## orthorhombic C₃H₂₀N₄Te₁₀ (Fmm2)
rVV10 results
effective mass of electrons: 0.91 mₑ

## orthorhombic Cs₂Na₂HfS₄ (C222)
MACE-MPA-0 (machine-learned potential) results
formation energy from the elements: -1.36 eV/atom

## monoclinic C₄H₄Br₂HgN₂ (C2/c)
r2SCAN+D3(BJ) results
volume: 14.2 A^3/atom
measured: volume 14.99 Å³/atom (293 K, diffraction)

## triclinic Mg₂ZnAl (P1)
MACE-MPA-0 (machine-learned potential) results
formation energy from the elements: -0.05 eV/atom

## tetragonal Mo₂IrCo (P4/mmm)
r2SCAN meta-GGA results
c13: 214.7 GPa
c33: 501.5 GPa
c44: 193.1 GPa
VRH Poisson's ratio: 0.284
polycrystalline longitudinal sound velocity: 6.167 km s⁻¹
aggregate shear-wave velocity VS: 3.389 km s⁻¹

## cubic Ti₄Co₃IrP₄ (P-43m)
DFT (PBEsol) results
remark: doubtful: two programs disagree under PBEsol
extinction coefficient κ (λ = 589 nm): 0.566

## trigonal CaBeSbH (P3m1)
DFT (PBEsol) results
effective mass of electrons: 0.51 mₑ

## trigonal Ca₂NiPtO₆ (P-3m1)
DFT (PBEsol) results
volume: 12.1 A^3/atom